{"formula": "MgNi3WZn", "sg": "I4/mmm", "xc": "optB88-vdW", "volume [Å³/atom]": 13}
{"formula": "hexagonal B2V", "case": "[0001] axis strained uniaxially by +1.5%", "xc": "N12", "volume [Å³/atom]": 8, "measured": "unstrained B2V (P6/mmm): volume 7.93 Å³/atom (295 K, diffraction)"}
{"formula": "GeSiTi2Zr2", "sg": "P4mm", "case": "ε_biax = +2% in the (001) plane", "xc": "OFR2", "density of states within about 0.2 eV of the Fermi level [states/eV per atom]": 0.866, "energy relative to the unstrained cell [meV/atom]": 11.12, "mean in-plane stress, positive in tension [GPa]": 4.944}
{"formula": "Cu2InPdSn8", "sg": "I4/mmm", "xc": "r2SCAN+rVV10", "formation energy [eV/atom]": 0.0}
{"formula": "Ge2PbSi2Sn3", "sg": "C2", "xc": "DFT-r2SCAN", "density [g/cm³]": 5.599, "mean distance to the nearest neighbour [Å]": 2.552, "lattice constant a [Å]": 8.619, "lattice constant b [Å]": 12.16, "lattice constant c [Å]": 6.105, "β of the conventional cell [°]": 134.8}
{"formula": "N2OZr2", "sg": "I4/mmm", "xc": "SevenNet-0+D3(BJ) (machine-learned potential)", "shear modulus (Hill average) [GPa]": 24.50, "Young's modulus (Hill average) [GPa]": 69.22, "elastic constant C11 [GPa]": 140.7, "elastic constant C12 [GPa]": 110.2, "elastic constant C13 [GPa]": 124.0, "elastic constant C33 [GPa]": 252.5}
{"formula": "CuFTeZn", "sg": "P4/nmm", "xc": "HISS+SOC", "theoretical band gap [eV]": 0.0}
{"formula": "BiGaGe2Te5", "sg": "Cm", "case": "cell parameters taken from Ge2BiSbTe5", "xc": "DFT-HSE06", "theoretical band gap [eV]": 0.7}
{"formula": "Ti2VMoN2", "sg": "Imm2", "case": "-2% uniaxial strain along [001]", "xc": "DFT-r2SCAN", "lattice constant a [Å]": 4.047, "lattice constant b [Å]": 4.267, "lattice constant c [Å]": 8.177, "density [g/cm³]": 6.366, "mean distance to the nearest neighbour [Å]": 1.989, "shortest distance from Ti to its first shell of neighbours [Å]": 2.000}
{"formula": "Ni2SbSn", "sg": "P-6m2", "xc": "LAK", "formation energy [eV/atom]": -0.1}
{"formula": "HgMgO3Zn", "sg": "P2/m", "xc": "DFT-r2SCAN", "lowest optical phonon at the zone centre (negative if imaginary) [cm⁻¹]": 67.58, "mean electronic relative permittivity": 5.544, "long-wavelength refractive index (mean over directions)": 2.355}
{"formula": "MnPtRhSn", "sg": "F-43m", "xc": "DFT-r2SCAN", "density of states within about 0.2 eV of the Fermi level [states/eV per atom]": 0.692, "mean Fermi velocity [10⁵ m/s]": 4.773, "spin polarisation near the Fermi level [%]": -38.02, "largest spin moment on one atom [μB]": 4.183}
{"formula": "InN6ScW2", "sg": "Pm", "case": "ε_biax = -2% in the (100) plane", "xc": "DFT-r2SCAN", "lowest optical phonon at the zone centre (negative if imaginary) [cm⁻¹]": 59.02}
{"formula": "AuBi3Sn2", "sg": "Cc", "xc": "PET-MAD-S 1.6 (machine-learned potential)", "bulk modulus [GPa]": 37}
{"formula": "Pd2AgZn", "sg": "Fm-3m", "case": "at 16 GPa", "xc": "optB88-vdW", "remark": "without LO-TO splitting", "highest zone-center phonon frequency [cm-1]": 228}
{"formula": "CsRb2MgCl5", "sg": "Immm", "xc": "PBE0", "theoretical smallest direct gap [eV]": 6.752}